| Formula | Space group | System | experiment | Theory | Remark | Highest optical phonon frequency at Γ [cm-1] |
|---|---|---|---|---|---|---|
| orthorhombic BeHg2S3 | Imm2, orthorhombic | - | - | PET-OMat-S (machine-learned potential) | without LO-TO splitting | 521 |
| ZnMoO4 | P21/c | -0.5% biaxial strain in the (001) plane | unstrained ZnMoO4 (P2/c): highest zone-centre phonon 878 cm⁻¹ (powder, FT-Raman) | DFT-r2SCAN | without LO-TO splitting | 1010 |
| delafossite CuFeO2 | - | - | highest zone-centre phonon 692.3 cm⁻¹ (rhombohedral delafossite, single crystal, Raman spectroscopy) | PET-OMat-S (machine-learned potential) | without LO-TO splitting | 646 |
| tetragonal Ba2SrCa | P4mm, tetragonal | - | - | optB88-vdW | without LO-TO splitting | 124 |
| rhombohedral CuF3 | R-3c, rhombohedral | (10-10)-plane biaxial strain: +2.4%, cell clamped out of plane | - | DFT-PBEsol | without LO-TO splitting | 552 |
| Mg2GeO4 | Fd-3m | at 9 GPa | Mg2GeO4 (Fd-3m) at ambient pressure: highest zone-centre phonon 777 cm⁻¹ (powder, Raman) | DFT-PBEsol | without LO-TO splitting | 792 |
| B2 RhAl | Pm-3m | +2% uniaxial strain along [110] | - | DFT-r2SCAN | without LO-TO splitting | 301 |
| tetragonal Pb6CdTe7 | I4/mmm, tetragonal | - | - | MACE-MPA-0 (machine-learned potential) | without LO-TO splitting | 127 |
| tetragonal Zn3SnTe4 | I-42m, tetragonal | - | - | PET-OMat-S (machine-learned potential) | without LO-TO splitting | 168 |
| trigonal CsYW2O8 | P-3m1, trigonal | - | - | DFT-r2SCAN | without LO-TO splitting | 1003 |
| monoclinic Al6P3SbAs2 | Cm, monoclinic | - | - | DFT-PBEsol | without LO-TO splitting | 429 |
| monoclinic CaRuCdH6 | Cm, monoclinic | - | - | PET-OMAD-S+D3(BJ) (machine-learned potential) | without LO-TO splitting | 1932 |
| CoPt2Pd2 | I4mm | on the lattice of CoPt2Ni2 | - | DFT-PBEsol | without LO-TO splitting | 323 |
| cubic TiNbAl4 | F-43m, cubic | in the unit cell of LuNbAl4 | - | DFT-PBEsol | without LO-TO splitting | 498 |
| cubic WIrGe | F-43m, cubic | - | - | HISS+SOC | without LO-TO splitting | 223 |
| hexagonal Mg2LaCdP3 | P6_3/mmc, hexagonal | - | - | DFT-HSE06 | without LO-TO splitting | 413 |